- NiSi2 in Fm-3m, +2% biaxial strain in the (001) plane: GFN1-xTB (tight binding) volume 15 Å³ per atom [lab value: unstrained NiSi2 (Fm-3m): volume 13.17 Å³/atom (diffraction)]
- CuGa3As2Se2 in P-4m2, at 1.5 GPa: r2SCAN lowest optical phonon at the zone centre (negative if imaginary) 56.03 cm⁻¹
- MgPt2In in Cmcm: SevenNet-0 (machine-learned potential) volume 17 Å³ per atom
- LiLa2NbO6 in P21/c, ε_biax = -0.5% in the (001) plane: HISS calculated band gap 5.9 eV
- Ti2Zn in P63/mmc: HSE06 (remark: doubtful: a missing or small moment may come from starting with too little spin, or none) formation energy 0.0 eV per atom
- Fe2PtPd in Cmmm: r2SCAN volume 14 Å³ per atom
- perovskite LaInO3, -0.75% axial strain in the [100] direction: r2SCAN0 calculated smallest direct gap 5.639 eV, energy relative to the unstrained cell 0.414 meV/atom, uniaxial stress, positive in tension -1.281 GPa
- TiZnIn2 in P4/mmm, in the ScZnIn2 lattice: PBEsol density of states within about 0.2 eV of the Fermi level 0.404 states/eV per atom
- C2GeSi7 in Imm2: MS2 density of states within about 0.2 eV of the Fermi level 0.037 states/eV per atom
- WSTe in P-3m1, ε_biax = +2.4% in the (0001) plane: r2SCAN+D3(BJ) energy relative to the unstrained cell 16.12 meV/atom, mean in-plane stress, positive in tension 4.882 GPa
- HfAuIn in F-43m, -1% biaxial strain in the (001) plane: PBEsol energy relative to the unstrained cell 2.653 meV/atom, mean in-plane stress, positive in tension -1.873 GPa
- ordered Mg0.5Hg0.5S in P3m1: PBEsol hole mass (harmonic mean over directions) 0.284 m_e
- In2GaAlSb4 in Amm2: PBEsol+D3(BJ) calculated band gap 0.0 eV
- TlNO3 in R3m: r2SCAN (remark: doubtful: it relaxed to a cell whose proportions differ from the given one's by over 8%) hole mass (harmonic mean over directions) 3.654 m_e
- GeAlSbSe in P3m1: HSE06+D3(BJ) formation energy -0.3 eV per atom
- NbW2Mo in F-43m: PBEsol mean Fermi velocity 7.633 10⁵ m/s, shear modulus (Hill average) 123.6 GPa, Young's modulus (Hill average) 322.8 GPa, elastic constant C11 483.1 GPa, elastic constant C12 174.1 GPa, elastic constant C44 106.4 GPa